Simulation summary

Q: What does DFT-PBEsol give for CoCu$_{3}$Al$_{5}$ (space group #10) (external pressure of 4 GPa)?
A: The lattice constant a is 4.903 Å, the lattice constant b is 3.996 Å, the lattice constant c is 6.725 Å, the density is 4.849 g/cm³, the mean distance to the nearest neighbour is 2.358 Å and the shortest distance from Al to its first shell of neighbours is 2.310 Å.

Q: What does DFT-PBE give for Sr$_{2}$Ni$_{2}$Al (space group #43)?
A: The lattice constant a is 10.03 Å, the lattice constant b is 15.28 Å and the lattice constant c is 5.937 Å.

Q: What does DFT-PBE give for AlVC2 (space group P3m1) (+1% biaxial strain in the (0001) plane)?
A: The lattice constant a is 3.413 Å, the lattice constant c is 9.136 Å, the density is 3.674 g/cm³, the mean distance to the nearest neighbour is 1.951 Å, the shortest distance from Al to its first shell of neighbours is 1.978 Å and the longest distance from Al to its first shell of neighbours is 2.160 Å.

Task: estimate the DFT-PBE result for MgGePBi (space group #160).
Answer: lattice constant a 3.617 Å, lattice constant c 27.97 Å, density 5.297 g/cm³, mean distance to the nearest neighbour 2.610 Å, shortest distance from Mg to its first shell of neighbours 2.531 Å and longest distance from Mg to its first shell of neighbours 2.531 Å

Task: estimate the DFT-PBEsol result for SnSi$_{7}$C$_{4}$Ge$_{4}$ (space group #156) (external pressure of 20 GPa) (remark: doubtful: the cells may differ in a second way, such as a distortion that only some of them made, so their differences needn't come from the stated change).
Answer: lattice constant a 2.905 Å, lattice constant c 28.40 Å, density 5.231 g/cm³, mean distance to the nearest neighbour 2.024 Å, shortest distance from Ge to its first shell of neighbours 2.371 Å and longest distance from Ge to its first shell of neighbours 2.646 Å

Q: What does DFT-PBE give for Ti4CoSn2 (space group I4/mcm)?
A: The lattice constant a is 10.46 Å and the lattice constant c is 4.794 Å.

Q: What does DFT-PBEsol give for Ta$_{2}$VN$_{3}$ (space group #174) ([1-100] axis strained uniaxially by +0.8%)?
A: The lattice constant a is 5.111 Å, the lattice constant c is 2.816 Å, the density is 11.92 g/cm³, the mean distance to the nearest neighbour is 2.047 Å, the shortest distance from Ta to its first shell of neighbours is 2.017 Å and the longest distance from Ta to its first shell of neighbours is 2.133 Å.

Q: What does DFT-PBE give for a nanosheet of ordered Hf$_{0.5}$Zr$_{0.5}$S$_{2}$?
A: The lattice constant a is 3.668 Å, the lattice constant b is 6.350 Å, the mean distance to the nearest neighbour is 2.558 Å, the height between the outermost atoms is 2.898 Å, the shortest distance from Zr to its first shell of neighbours is 2.572 Å and the longest distance from Zr to its first shell of neighbours is 2.576 Å.

Task: estimate the PBE+D3(BJ) result for Ta2WMoSe8 (space group P3m1) (-1.5% uniaxial strain along [11-20]).
Answer: lattice constant a 3.348 Å, lattice constant c 25.38 Å, density 8.664 g/cm³, mean distance to the nearest neighbour 2.554 Å, shortest distance from Mo to its first shell of neighbours 2.532 Å and longest distance from Mo to its first shell of neighbours 2.545 Å

Task: estimate the DFT-PBE result for ordered In$_{0.5}$Ga$_{0.5}$Sb (space group #156).
Answer: lattice constant a 4.531 Å, lattice constant c 7.483 Å, density 5.344 g/cm³ and mean distance to the nearest neighbour 2.745 Å

Q: What does DFT (r2SCAN) give for Nb$_{3}$Co$_{3}$SnGeSi$_{2}$ (space group #6)?
A: The lattice constant a is 6.153 Å, the lattice constant b is 3.596 Å, the lattice constant c is 6.993 Å, the density is 7.547 g/cm³, the mean distance to the nearest neighbour is 2.382 Å and the β of the conventional cell is 91.16 °.

Task: estimate the DFT-PBEsol result for LiAg$_{2}$Ge (space group #225).
Answer: lattice constant a 6.300 Å, density 7.843 g/cm³ and mean distance to the nearest neighbour 2.728 Å
In the lab, LiAg2Ge (Fm-3m) shows a = 6.326 Å (diffraction).

Q: What does DFT-PBE give for In$_{2}$Ga$_{3}$PSb$_{4}$ (space group #160) ((10-10) biaxial strain, ε = -3%)?
A: The lattice constant a is 4.468 Å, the lattice constant c is 52.73 Å, the density is 5.377 g/cm³, the mean distance to the nearest neighbour is 2.604 Å, the shortest distance from P to its first shell of neighbours is 2.357 Å and the longest distance from P to its first shell of neighbours is 2.678 Å.

Q: What does DFT (LDA) give for CsPbFBr$_{2}$ (space group #123) ([110] axis strained uniaxially by -0.75%)?
A: The lattice constant a is 5.898 Å, the lattice constant c is 4.638 Å, the density is 5.340 g/cm³, the mean distance to the nearest neighbour is 2.858 Å, the shortest distance from Br to its first shell of neighbours is 2.949 Å and the longest distance from Br to its first shell of neighbours is 2.949 Å.

Q: What does DFT-PBEsol give for rhombohedral LaAlO$_{3}$ ([11-20] axis strained uniaxially by +2.25%)?
A: The lattice constant a is 5.348 Å, the lattice constant c is 13.03 Å, the density is 6.505 g/cm³, the mean distance to the nearest neighbour is 2.017 Å, the shortest distance from Al to its first shell of neighbours is 1.890 Å and the longest distance from Al to its first shell of neighbours is 1.920 Å.
In experiments on unstrained LaAlO3 (pseudocubic, R-3c), a = 3.792 Å (298 K, pseudocubic cell). In experiments on unstrained LaAlO3 (rhombohedral perovskite, R-3c), the density is 6.51 g/cm³.

Task: estimate the DFT-PBEsol result for Ta5N6 (space group P63/mcm) (-1% biaxial strain in the (0001) plane).
Answer: lattice constant a 5.120 Å, lattice constant c 10.42 Å, density 13.88 g/cm³, mean distance to the nearest neighbour 2.131 Å, shortest distance from N to its first shell of neighbours 2.121 Å and longest distance from N to its first shell of neighbours 2.181 Å
Experimentally, unstrained Ta5N6 (hexagonal, P63/mcm) has a = 5.213, c = 10.426 Å.

Q: What does DFT-PBE give for ZrGeSi$_{4}$N$_{8}$ (space group #6)?
A: The lattice constant a is 7.924 Å, the lattice constant b is 3.031 Å, the lattice constant c is 7.958 Å, the density is 3.828 g/cm³, the mean distance to the nearest neighbour is 1.772 Å and the β of the conventional cell is 118.2 °.

Task: estimate the DFT-PBEsol result for orthorhombic La$_{2}$TiO$_{5}$.
Answer: lattice constant a 10.96 Å, lattice constant b 3.902 Å, lattice constant c 11.36 Å, density 5.547 g/cm³, mean distance to the nearest neighbour 2.064 Å and shortest distance from La to its first shell of neighbours 2.367 Å
In experiments on La2TiO5 (Pnma), a = 11.009, b = 3.943, c = 11.406 Å (diffraction, on the paper's own axes) and the density is 5500 kg/m³.

Task: estimate the DFT (LDA) result for InAl$_{5}$N$_{6}$ (space group #156) ((0001) biaxial strain, ε = -2.4%).
Answer: lattice constant a 3.076 Å, lattice constant c 15.56 Å, density 4.348 g/cm³, mean distance to the nearest neighbour 1.885 Å, shortest distance from Al to its first shell of neighbours 1.854 Å and longest distance from Al to its first shell of neighbours 1.881 Å

Q: What does DFT-PBE give for body-centered cubic Nb?
A: The lattice constant a is 3.313 Å, the density is 8.488 g/cm³ and the mean distance to the nearest neighbour is 2.869 Å.
In experiments on it, a = 3.3 Å (293 K, X-ray diffraction) and the density is 8.57 g/cm³ (cubic, 298 K).

Q: What does DFT-PBE give for Pb$_{2}$SnTiO$_{6}$ (space group #25)?
A: The lattice constant a is 3.875 Å, the lattice constant b is 7.747 Å, the lattice constant c is 4.958 Å, the density is 7.553 g/cm³ and the mean distance to the nearest neighbour is 2.042 Å.

Q: What does DFT-PBEsol give for CoNi$_{2}$Si$_{6}$ (space group #139) (external pressure of 4.5 GPa)?
A: The lattice constant a is 3.754 Å, the lattice constant c is 15.87 Å, the density is 5.122 g/cm³, the mean distance to the nearest neighbour is 2.284 Å, the shortest distance from Co to its first shell of neighbours is 2.280 Å and the longest distance from Co to its first shell of neighbours is 2.280 Å.

Task: estimate the DFT-PBE result for MgCu$_{2}$ (space group #139).
Answer: lattice constant a 3.122 Å, density 5.813 g/cm³, mean distance to the nearest neighbour 2.596 Å and shortest distance from Cu to its first shell of neighbours 2.530 Å
In experiments on MgCu2 (Fd-3m), the density is 5.76 g/cm³ (single crystal, 298 K).

Task: estimate the DFT-PBEsol result for willemite-II Si$_{3}$N$_{4}$ ([111] axis strained uniaxially by -2%).
Answer: lattice constant a 6.428 Å, density 3.510 g/cm³, mean distance to the nearest neighbour 1.736 Å, shortest distance from N to its first shell of neighbours 1.734 Å, longest distance from N to its first shell of neighbours 1.748 Å and mean transverse strain 0.369 %
Experimentally, unstrained Si3N4 (phase not stated) has a density of 3.184 g/cm³.